With MEAM (force field), we obtain for MnCo3 in P6_3/mmc (+1% biaxial strain in the (0001) plane) a volume per atom of 11.3 Å³ per atom.
With PET-OMat-S (machine-learned potential), we obtain for Ti3Au2In in P4/mmm (at 8 GPa) a volume per atom of 16.8 Å³ per atom.
With HSE06, we obtain for ordered Mg0.2Cd0.8S0.6Te0.4 in R3m (-3% uniaxial strain along [0001]) a volume per atom of 28.5 Å³ per atom.
With r²SCAN+rVV10, we obtain for Ti2MnFeIr2Al2 in P-4m2 (remark: doubtful) a volume per atom of 13.8 Å³ per atom.
Experimentally, unstrained BaIrF6 (R-3) has a volume of 14.38 Å³/atom (293 K, diffraction). Calculations on BaIrF6 in R-3m (+1.5% uniaxial strain along [11-20]) with SevenNet-0 (machine-learned potential) yield a volume per atom of 15.6 Å³ per atom.
Calculations on ordered Mg0.25Cd0.75Te0.25Se0.75 in R3m with LDA yield a volume per atom of 27.9 Å³ per atom.
Calculations on Ni2AgCu5 in C2/m (+1% biaxial strain in the (010) plane) with r2SCAN (remark: doubtful) yield a volume per atom of 12.1 Å³ per atom.
With GFN1-xTB (tight binding), we obtain for InGaAl3P5 in R3m (+3.6% biaxial strain in the (0001) plane) a volume per atom of 23.7 Å³ per atom.